First-principles data

Q: What does r2SCAN give for AlPt4Ba in F-43m?
A: The calculated energy band gap is 0.00 eV.

Q: What does HSEsol give for Pb3HgSe3Te in R3m?
A: The calculated energy band gap is 0.61 eV.

Q: What does B1WC give for germanium ditelluride (GeTe2) in P3121?
A: The calculated energy band gap is 0.85 eV.
Experimentally, GeTe2 (amorphous) has an optical gap of 0.85 eV (film, as-deposited by vacuum evaporation, Tauc plot).

Task: estimate the HSE06 result for NaZnP in P-6m2.
Answer: calculated energy band gap 1.18 eV

Task: estimate the SG4 result for AlNiPtCo2Si in I212121 (-1.5% biaxial strain in the (100) plane).
Answer: calculated energy band gap 0.00 eV

Task: estimate the HSE06 result for YLiK2I6 in R3.
Answer: calculated energy band gap 4.37 eV

Task: estimate the B3PW91 result for Na2LaBiSe4 in P2/m.
Answer: calculated energy band gap 2.55 eV

Q: What does r2SCAN+SOC give for LaNaSSe in R3m?
A: The calculated energy band gap is 2.64 eV.

Q: What does r2SCAN give for LiAgZnIn in F-43m (on the lattice of PdAgZnIn)?
A: The calculated energy band gap is 0.00 eV.

Q: What does r2SCAN+SOC give for D03 GaFe3?
A: The calculated energy band gap is 0.00 eV.

Task: estimate the HSEsol result for β-zirconium monosilicide.
Answer: calculated energy band gap 0.00 eV
As measured, ZrSi (phase not stated) has a band gap of 0 eV (metallic, no gap).

Q: What does HSE06 give for AlInB2P4 in Pmm2?
A: The calculated energy band gap is 1.08 eV.

Q: What does LC-ωPBE give for full-Heusler AlFe2Ta (at 4 GPa)?
A: The calculated energy band gap is 6.43 eV.

Task: estimate the TASK result for SrMgS2O8 in R-3.
Answer: calculated energy band gap 9.04 eV

Q: What does GW (G₀W₀@HSE06) give for 4H-SiC in P63mc?
A: The calculated energy band gap is 3.43 eV.
When it is measured, the band gap is 3.26 eV (4H polytype).

Q: What does TASK give for CdGeP2 in P-4m2 (on the lattice of ZnGeP2)?
A: The calculated energy band gap is 0.61 eV.
Experiment gives unstrained CdGeP2 (chalcopyrite, I-42d) a band gap of 1.72 eV.

Task: estimate the HSE12s+SOC result for Sb2AsS2 in C2/m (at 2 GPa).
Answer: calculated energy band gap 0.36 eV

Q: What does HISS give for Cd2YSbO6 in R3?
A: The calculated energy band gap is 4.62 eV.

Task: estimate the GW (G₀W₀@HSE06) result for monoclinic ZrO2 in P21/c.
Answer: calculated energy band gap 5.65 eV
In experiments on it, the band gap is 5.5 eV.

Task: estimate the DD-r2SCANH result for BiSrAsO6 in P312.
Answer: calculated energy band gap 4.34 eV

Q: What does HSE06 give for In3ZnAg4La2 in Amm2?
A: The calculated energy band gap is 0.00 eV.

Task: estimate the PBEsol result for AlMgB4 in P6/mmm (1 + 1 superlattice).
Answer: calculated energy band gap 0.00 eV
Measurements on AlMgB4 (phase not stated) find a band gap of 0 eV (a metal, no gap).

Q: What does HISS give for GaCa5 in P4/mmm?
A: The calculated energy band gap is 0.00 eV.

Task: estimate the GFN1-xTB (tight binding) result for B2NAs in P-4m2 (+0.8% uniaxial strain along [001]).
Answer: calculated energy band gap 2.09 eV

Q: What does vdW-DF3-opt2 give for NaAgSeTe2 in C2/c?
A: The calculated energy band gap is 0.00 eV.

Task: estimate the r2SCAN-L result for MgHf2Ti in P4/mmm.
Answer: calculated energy band gap 0.00 eV

Q: What does revTPSS give for B1 indium phosphide?
A: The calculated energy band gap is 0.00 eV.
When InP (sphalerite, F-43m) is measured, the band gap is 1.35 eV (at Γ).

Task: estimate the GLLB-SC result for Mg2SrP2 in P-3m1 (+2.4% uniaxial strain along [0001]).
Answer: calculated energy band gap 2.96 eV

Task: estimate the HSE12 result for AlCuAg in P-3m1 (on the lattice of PtCuAl).
Answer: calculated energy band gap 0.00 eV

Q: What does r2SCAN give for Be5MgS2Te4 in P3m1 (-1.5% uniaxial strain along [0001])?
A: The calculated energy band gap is 1.25 eV.

Q: What does r2SCANh+SOC give for CdPb3S2Se2 in R3m (-3% uniaxial strain along [11-20])?
A: The calculated energy band gap is 0.92 eV.

Q: What does PBEsol give for Si2CN4 in Aea2 (+1.2% uniaxial strain along [100])?
A: The calculated energy band gap is 4.27 eV.